Calculated properties

| crystal | space group | system | functional | remark | result | measured |
|---|---|---|---|---|---|---|
| Y2Fe8SiGe | Immm, #71 | - | r2SCAN meta-GGA | - | net spin moment 1.5 μ_B/atom | - |
| HfSe3 | P21/m | - | DFT-LDA | - | reflectivity R(λ = 589 nm) 34.56 %; n(589 nm) 2.621; k (589 nm) 1.706; n(193 nm) 1.801; k (193 nm) 2.149 | - |
| wolfram | Cccm, #66 | - | OFR2 | - | volume per atom 16 A^3/atom | W (Im-3m): volume 15.85 Å³/atom (298 K, diffraction) |
| Ag4SnBi | F-43m, #216 | - | r2SCAN meta-GGA | - | unit-cell edge length a 7.982 Å; ρ_calc 9.915 g/cc; mean NN distance 2.982 Å | - |
| YSc3In2N6 | Amm2, #38 | under biaxial strain of -1.2% in the (001) plane | AM05 | doubtful | reciprocal of the direction-averaged inverse hole effective mass 0.695 m0 | - |
| Al6AsP5 | Cm | +1% uniaxial strain along [001] | HSE06@PBE | - | computed minimum direct energy gap 2.466 eV | - |
| Ta2Sn3Te10 | P-3m1, #164 | - | rev-vdW-DF2 | - | volume per atom 30 A^3/atom | - |
| SrPdO3 | P6_3/mmc, #194 | - | PET-MAD-S 1.6 (machine-learned potential) | doubtful: the cell is unstable against strain in DFT | elastic constant C11 163.0 GPa; elastic constant C12 54.53 GPa; elastic constant C13 42.33 GPa; elastic constant C33 286.6 GPa; elastic constant C44 -28.48 GPa | - |
| SrCaZnP2 | Cmc21 | - | PET-OMat-S+D3(BJ) (machine-learned potential) | - | frequency of the lowest Γ-point optical mode (negative values denote imaginary frequencies) 86.96 cm⁻¹ | - |
| ZnHg2S3 | Cc, #9 | - | DFT (PBEsol) | - | computed energy band gap 0.1 eV | - |
| Zr6FeBi2 | P-62m, #189 | - | DFT (PBEsol) | - | ΔE_f -0.4 eV per atom | - |
| BeMnO2 | I-42d, #122 | - | PBEsol+U | not the ground state | largest local magnetic moment (spin contribution) 4.113 μB | - |
| RbCaH3 | Pm-3m | +0.8% biaxial strain in the (001) plane | HSE06 hybrid DFT | - | volume per atom 19 A^3/atom | unstrained RbCaH3 (Pm-3m): volume 18.80 Å³/atom (diffraction) |
| RuBi2AlO6 | R-3, #148 | - | BEEF-vdW | - | computed energy band gap 0.0 eV | - |
| AgCr4MnSe8 | F-43m | -2.4% biaxial strain in the (001) plane | PBEsol+DMFT | - | computed energy band gap 0.0 eV | - |
| MoPtGe | Pnma | - | PET-OMat-S (machine-learned potential) | - | ΔE_f -0.2 eV per atom | - |